Calculated properties

Crystal  Symmetry  Case  Theory  Remark  Total magnetic moment per atom [μB/atom]  measured
Cr₂TaMoC₄  P2/m, monoclinic  -  r2SCAN+rVV10  -  0.5  -
Ba₂CoNiSb₂  P-6m2, hexagonal  -  r²SCAN  -  0.4  -
VPt3  I4/mmm  on the lattice of VAg3  LDA  -  0.1  unstrained VPt3 (I4/mmm): saturation moment per atom 0.025 μB (4.2 K, high-field magnetization to 150 kOe)
CaCrO2  P4/mmm  -  TPSS  not the ground state  0.8  -
Fe₄CoNi₂  Fmm2, orthorhombic  +1% (001) biaxial strain  r²SCAN  -  2.0  -
Cu₂MnSiS₃Se  Cm, monoclinic  -  LDA  -  0.6  -
Fe₅Sn₂Si  Cmmm, orthorhombic  under uniaxial strain of +3% in the [010] direction, other dimensions fixed  r²SCAN  not the ground state; doubtful: it relaxed to a cell whose proportions differ from the given one's by over 8%  1.2  -
CeCoSi  P4/nmm, tetragonal  +0.75% [001] uniaxial strain  GGA-PBEsol  -  0.4  -